Ni2Ag2In5Bi (space group No. 156), +3% biaxial strain in the (0001) plane, other dimensions held
functional: r2SCAN+rVV10
N(E) within ~0.2 eV of EF: 0.462 states/eV per atom
strain energy per atom: 20.18 meV atom⁻¹
average in-plane stress (σxx + σyy)/2 (tensile > 0): 4.736 GPa

Au4AgBi (space group No. 12)
functional: PBEsol
N(E) within ~0.2 eV of EF: 0.282 states/eV per atom

Hf4CdC2As (space group No. 187)
functional: LDA
N(E) within ~0.2 eV of EF: 0.560 states/eV per atom

Zr2TiWN4 (space group No. 12)
functional: PBEsol
N(E) within ~0.2 eV of EF: 0.343 states/eV per atom

TaNbRuCo3 (space group R3m)
functional: TPSS
N(E) within ~0.2 eV of EF: 1.319 states/eV per atom
spin polarisation near the Fermi level: -16.42 %
maximum site-projected spin moment: 0.924 Bohr magnetons

La2AuCdSi2 (space group No. 187)
functional: vdW-DF-cx
N(E) within ~0.2 eV of EF: 0.840 states/eV per atom

Nb4V2Mo3 (space group P-3m1), -1% biaxial strain in the (0001) plane
functional: PBEsol
N(E) within ~0.2 eV of EF: 0.997 states/eV per atom
average in-plane stress (σxx + σyy)/2 (tensile > 0): -1.982 GPa

Ag3AsSe4 (space group P-43m)
functional: HSE03
remark: doubtful
N(E) within ~0.2 eV of EF: 0.267 states/eV per atom

FeCo2Cd (space group No. 123)
functional: r2SCAN
N(E) within ~0.2 eV of EF: 0.441 states/eV per atom
Fermi-surface average of vF: 5.384 10⁵ m/s
spin polarisation near the Fermi level: -34.05 %
maximum site-projected spin moment: 3.062 Bohr magnetons

Sr2RuAlO6 (space group Fm-3m)
functional: PBEsol+SOC
remark: not the ground state
N(E) within ~0.2 eV of EF: 0.321 states/eV per atom
maximum site-projected spin moment: 1.517 Bohr magnetons
maximum absolute site-resolved orbital moment m_orb: 0.029 Bohr magnetons

SnMoSe4 (space group No. 8), at 8 GPa
functional: r2SCAN+rVV10
N(E) within ~0.2 eV of EF: 0.330 states/eV per atom

CuPtNi2Al2 (space group No. 38)
functional: HSE06
N(E) within ~0.2 eV of EF: 0.293 states/eV per atom

Sr6SnSiO2 (space group No. 123), on the lattice of Ca6SnSiO2
functional: r2SCAN
N(E) within ~0.2 eV of EF: 0.034 states/eV per atom
Hill-averaged shear modulus GH: 63.62 GPa
Young's modulus (Voigt–Reuss–Hill average): 160.4 GPa
single-crystal elastic constant C11: 193.7 GPa
single-crystal elastic constant C12: 83.14 GPa
single-crystal elastic constant C13: 57.76 GPa

CoPt7 (space group I4/mmm)
functional: r2SCAN
N(E) within ~0.2 eV of EF: 1.115 states/eV per atom
spin polarisation near the Fermi level: -17.39 %
maximum site-projected spin moment: 2.295 Bohr magnetons

Nb3Ru (space group No. 223)
functional: optB88-vdW
N(E) within ~0.2 eV of EF: 0.758 states/eV per atom

ZrNiSb (space group No. 63)
functional: SCAN+rVV10
N(E) within ~0.2 eV of EF: 0.612 states/eV per atom

LiCo2SbSe4 (space group No. 121)
functional: r2SCAN
N(E) within ~0.2 eV of EF: 0.830 states/eV per atom

Au7Al3 (space group No. 12)
functional: r2SCAN
remark: doubtful: this method may have relaxed the cell to another structure than the given one
N(E) within ~0.2 eV of EF: 0.229 states/eV per atom

RuPt5 (space group No. 12), at 16 GPa
functional: AM05
N(E) within ~0.2 eV of EF: 1.379 states/eV per atom

NbFeGa5 (space group P4/mmm)
functional: PBEsol
N(E) within ~0.2 eV of EF: 0.506 states/eV per atom

AuZn5 (space group No. 216)
functional: OFR2
N(E) within ~0.2 eV of EF: 0.333 states/eV per atom
ΔE relative to Cmmm: 68.69 meV atom⁻¹

Zr2ScNi3 (space group No. 71)
functional: r2SCAN
remark: doubtful: the average over energy may be far from the value at the Fermi level itself, and can even change the other way
N(E) within ~0.2 eV of EF: 0.637 states/eV per atom

V2TiZr2N5 (space group R3m), +0.75% uniaxial strain along [0001]
functional: r2SCAN
N(E) within ~0.2 eV of EF: 0.505 states/eV per atom
strain energy per atom: 0.553 meV atom⁻¹
uniaxial stress σ (positive in tension): 2.250 GPa

Nb8Al (space group No. 139)
functional: WC
N(E) within ~0.2 eV of EF: 1.063 states/eV per atom

uranium digermanide (UGe2) (space group No. 65), +3% biaxial strain in the (100) plane
functional: LDA
N(E) within ~0.2 eV of EF: 1.892 states/eV per atom
spin polarisation near the Fermi level: 60.02 %
maximum site-projected spin moment: 1.345 Bohr magnetons
strain energy per atom: 16.63 meV atom⁻¹
average in-plane stress (σxx + σyy)/2 (tensile > 0): 4.275 GPa
experiment: unstrained UGe2 (orthorhombic, Cmmm): ordered moment 1.4 μB (for U, quoted from earlier experiment)

Sr2TaZrO6 (space group No. 148), on the lattice of Ca2TaZrO6
functional: OFR2
N(E) within ~0.2 eV of EF: 0.202 states/eV per atom

In2BiSb (space group No. 11), +0.75% biaxial strain in the (100) plane
functional: r2SCAN
remark: doubtful: it relaxed to a cell whose proportions differ from the given one's by over 8%
N(E) within ~0.2 eV of EF: 0.293 states/eV per atom
strain energy per atom: 0.567 meV atom⁻¹
average in-plane stress (σxx + σyy)/2 (tensile > 0): 0.267 GPa

Ti4InPbN2 (space group No. 187)
functional: revTPSS
N(E) within ~0.2 eV of EF: 0.641 states/eV per atom

Sr2RuS4 (space group No. 139)
functional: HSE12
N(E) within ~0.2 eV of EF: 0.209 states/eV per atom

HfZrTaS6, two-dimensional structure, +2.4% biaxial strain in its plane
functional: r2SCAN+rVV10
N(E) within ~0.2 eV of EF: 0.405 states/eV per atom

RuCo3GeSi3 (space group No. 146), -2% biaxial strain in the (0001) plane
functional: r2SCAN
N(E) within ~0.2 eV of EF: 0.330 states/eV per atom
spin polarisation near the Fermi level: -56.35 %
maximum site-projected spin moment: 0.417 Bohr magnetons

Nb4Al (space group No. 69)
functional: LDA
N(E) within ~0.2 eV of EF: 0.981 states/eV per atom